r2SCAN meta-GGA run on Co9Pd5 (P3m1) finished: net moment = 1.30 μB/atom
rigid-ion Morse (force field) run on BaSrZr2O6 (Pm) (remark: doubtful) finished: volume = 14.6 Å³/atom
DFT (PBE) run on LaLuAl2O6 (P4/mmm), under an applied pressure of 1.5 GPa finished: theoretical band gap = 3.28 eV
PET-OMAD-S+D3(BJ) (machine-learned potential) run on BiSbSe2Te (C2/m), -3% uniaxial strain along [001], other dimensions held finished: energy relative to the unstrained cell = 6.631 meV/atom, uniaxial stress, positive in tension = -2.693 GPa
DFT (PBEsol) run on awaruite (Ni3Fe) finished: lattice constant a = 3.488 Å, density = 9.076 g/cm³, mean distance to the nearest neighbour = 2.466 Å; vs measured: a = 3.54 Å (L1_2)
PET-OMat-S (machine-learned potential) run on L12 TaCo3 finished: volume = 12.0 Å³/atom; vs measured: volume = 12.36 Å³/atom (diffraction)
DFT (PBEsol) run on Mg4As2Se (P-6m2) (remark: doubtful: the cell is unstable against strain in DFT) finished: elastic constant C11 = 65.50 GPa, elastic constant C12 = 43.27 GPa, elastic constant C13 = 18.71 GPa, elastic constant C33 = 86.73 GPa, elastic constant C44 = -12.50 GPa
PET-OMat-S (machine-learned potential) run on K2TiWO6 (P4/mmm) finished: elastic constant C44 = 94.85 GPa, Poisson's ratio (Hill average) = 0.218, longitudinal speed of sound in a polycrystal = 7.451 km/s, transverse speed of sound in a polycrystal = 4.474 km/s, elastic Debye temperature = 633.1 K
PBE+D3(BJ) run on Mg2PI (R3m) (remark: without LO-TO splitting) finished: top optical phonon = 412 cm-1
PBE+D3(BJ) run on Mo2SSe2Te (Cm), uniaxially strained by -1.2% along [001] finished: hole mass (harmonic mean over directions) = 1.136 m_e, energy relative to the unstrained cell = 1.683 meV/atom, uniaxial stress, positive in tension = -2.141 GPa
PET-OMat-S (machine-learned potential) run on Ag3Zn3Pb2 (Pmm2) finished: energy of formation = 0.06 eV/atom
SevenNet-0 (machine-learned potential) run on Fe3CoNi2 (P4/mmm), ε_biax = +2% in the (001) plane finished: energy relative to the unstrained cell = 3.896 meV/atom, mean in-plane stress, positive in tension = 2.524 GPa
DFT (PBE) run on Cd3SSeTe (Imm2) finished: longest distance from Te to its first shell of neighbours = 2.826 Å
PBE+D3(BJ) run on BiLiOS (P4/nmm) finished: bulk modulus = 74 GPa
DFT (PBEsol) run on MgPb (Pmma), ε_biax = +3% in the (001) plane finished: lattice constant a = 5.494 Å, lattice constant b = 3.651 Å, lattice constant c = 5.136 Å, density = 7.463 g/cm³, mean distance to the nearest neighbour = 3.150 Å, shortest distance from Mg to its first shell of neighbours = 3.150 Å
DFT (PBEsol) run on AlB3N2P2 (P3m1) finished: energy of formation = -0.57 eV/atom
DFT (PBE) run on Li2Ge2O5 (Ccc2), with the lattice vectors of Li2Si2O5 finished: mean electron mass = 0.51 m_e
HSE06@PBE run on HfSiC2 (P63mc) finished: theoretical band gap = 1.81 eV
DFT (PBE) run on Pt2Si (P63/mmc), under an applied pressure of 4 GPa finished: density of states within about 0.2 eV of the Fermi level = 0.425 states/eV per atom
rSCAN run on LaYGa2O6 (P4/mmm) finished: hole mass (harmonic mean over directions) = 0.884 m_e
PET-OMat-S (machine-learned potential) run on TiAg3Al8 (C222) finished: lowest optical phonon at the zone centre (negative if imaginary) = -46.06 cm⁻¹
DFT (PBE) run on Ga2NP (P-4m2), uniaxially strained by -2.4% along [100] finished: volume = 15.8 Å³/atom
DFT (PBE) run on WCu (P4/mmm) finished: mean distance to the nearest neighbour = 2.642 Å, lattice constant a = 2.642 Å, lattice constant c = 4.020 Å, mean distance from the Cu site to its 14 nearest neighbours = 2.857 Å
DFT (PBE) run on BaNi2P2 (I4/mmm) finished: lattice constant a = 3.954 Å, lattice constant c = 11.96 Å, density = 5.623 g/cm³, mean distance to the nearest neighbour = 2.480 Å, shortest distance from Ba to its first shell of neighbours = 3.385 Å, longest distance from Ba to its first shell of neighbours = 4.073 Å; vs measured: a = 3.947, c = 11.82 Å
PBE+U run on NaMoV5O15 (Cm) finished: net moment = 0.09 μB/atom
DFT (PBEsol) run on ordered HgS0.75Te0.25 (I-42m) finished: volume = 27.6 Å³/atom
DFT (PBE) run on CdPbSeTe (Pmm2) finished: mean electron mass = 0.28 m_e
r2SCAN+rVV10 run on SnZnO2 (P4mm), under an applied pressure of 3 GPa finished: theoretical smallest direct gap = 1.917 eV
PBE+D3 run on ordered Ge0.5Si0.5O2 (P21) finished: mean electron mass = 0.62 m_e
DFT (PBE) run on ordered Al0.75Ga0.25N (Pm-3m), ε_biax = +2.25% in the (001) plane finished: energy relative to the unstrained cell = 10.54 meV/atom, mean in-plane stress, positive in tension = 8.184 GPa
LAK run on spinel CdAl2O4 finished: mean electron mass = 0.34 m_e
DFT (PBE) run on Li3As (P6/mmm) finished: lowest optical phonon at the zone centre (negative if imaginary) = 52.27 cm⁻¹